monoclinic Mg1 P4 [P2_1/c, #14] was studied in r²SCAN (remark: without LO-TO splitting), where its highest Γ-point phonon frequency equals 490 cm-1.
monoclinic Bi1 O3 Sc1 [Cc, #9] (-1.5% (100) biaxial strain) was studied in PBEsol (remark: without LO-TO splitting), where its highest Γ-point phonon frequency equals 669 cm-1.
MgAl2O4 [Cmcm] (+2.25% uniaxial strain along [100], other dimensions held) was studied in r²SCAN (remark: without LO-TO splitting), where its highest Γ-point phonon frequency equals 798 cm-1. When unstrained MgAl2O4 (cubic spinel, Fd-3m) is measured, the highest zone-centre phonon is 768 cm⁻¹ (single crystal, confocal Raman).
Within r²SCAN, TeSe3O [P1] (+2% biaxial strain in the (010) plane, other dimensions held) (remark: without LO-TO splitting) is found to have a highest Γ-point phonon frequency of 707 cm-1.
Within r²SCAN, AgCu2Al [P-6m2] (remark: without LO-TO splitting) is found to have a highest Γ-point phonon frequency of 328 cm-1.
rhombohedral In2 S1 Y2 [R-3m, #166] (+2% (0001) biaxial strain) was studied in HSE06 (remark: without LO-TO splitting), where its highest Γ-point phonon frequency equals 319 cm-1.
Within r²SCAN, tetragonal Hf2 Mg2 O7 Sr1 [I4/mmm, #139] (remark: without LO-TO splitting) is found to have a highest Γ-point phonon frequency of 797 cm-1.
Ti8Fe3Ni [P422] (on the lattice of Zr8Fe3Ni) was studied in PET-OMat-S (machine-learned potential) (remark: without LO-TO splitting), where its highest Γ-point phonon frequency equals 246 cm-1.
Within PET-OMAD-S (machine-learned potential), tetragonal Al4 As3 P1 [I-42m, #121] (remark: without LO-TO splitting) is found to have a highest Γ-point phonon frequency of 401 cm-1.
orthorhombic O4 Si1 Sn1 [P222_1, #17] was studied in MACE-MPA-0 (machine-learned potential) (remark: without LO-TO splitting), where its highest Γ-point phonon frequency equals 1001 cm-1.
Within PBEsol, SrO2 [Cmcm] (remark: without LO-TO splitting) is found to have a highest Γ-point phonon frequency of 898 cm-1. Measurements on SrO2 (I4/mmm) find a highest zone-centre phonon of 865 cm⁻¹ (powder, Raman).
Within PBEsol, orthorhombic Ta1 V4 W1 [Cmmm, #65] (remark: without LO-TO splitting) is found to have a highest Γ-point phonon frequency of 249 cm-1.
As2O2Te [I4/mmm] was studied in PBEsol (remark: without LO-TO splitting), where its highest Γ-point phonon frequency equals 393 cm-1.
cubic Pt3 W1 [Pm-3m, #221] was studied in EAM (force field) (remark: without LO-TO splitting), where its highest Γ-point phonon frequency equals 154 cm-1.
orthorhombic Mo1 Ni1 Si3 Zr1 [Amm2, #38] (with the lattice vectors of ZrHfNiSi3) was studied in MACE-MPA-0 (machine-learned potential) (remark: without LO-TO splitting), where its highest Γ-point phonon frequency equals 314 cm-1.
Within r²SCAN, trigonal Ga5 In1 P6 [P3m1, #156] (remark: without LO-TO splitting) is found to have a highest Γ-point phonon frequency of 390 cm-1.
Within PBEsol, Ba2AlNbO6 [Fm-3m] (remark: without LO-TO splitting) is found to have a highest Γ-point phonon frequency of 760 cm-1.
D1a MoNi4 was studied in PBEsol (remark: without LO-TO splitting), where its highest Γ-point phonon frequency equals 264 cm-1.
Within MACE-MPA-0+D3(BJ) (machine-learned potential), Cu2ThBr6 [P-31m] (remark: without LO-TO splitting) is found to have a highest Γ-point phonon frequency of 182 cm-1.
trigonal C1 Se2 Ta1 V1 [P3m1, #156] was studied in HSE06+D3(BJ) (remark: without LO-TO splitting), where its highest Γ-point phonon frequency equals 632 cm-1.
Within rev-vdW-DF2, tetragonal Ag1 Pd1 Y2 [P4/mmm, #123] (remark: without LO-TO splitting) is found to have a highest Γ-point phonon frequency of 173 cm-1.
tetragonal Ga5 P2 Sb3 [I-4m2, #119] was studied in PBEsol (remark: without LO-TO splitting), where its highest Γ-point phonon frequency equals 330 cm-1.
monoclinic Mo2 S1 Se2 Te1 [Pm, #6] (-2% (001) biaxial strain) was studied in r²SCAN+D3(BJ) (remark: without LO-TO splitting), where its highest Γ-point phonon frequency equals 412 cm-1.
Within HSE06, orthorhombic Al1 In2 N4 Sc1 [Cmmm, #65] (remark: without LO-TO splitting) is found to have a highest Γ-point phonon frequency of 685 cm-1.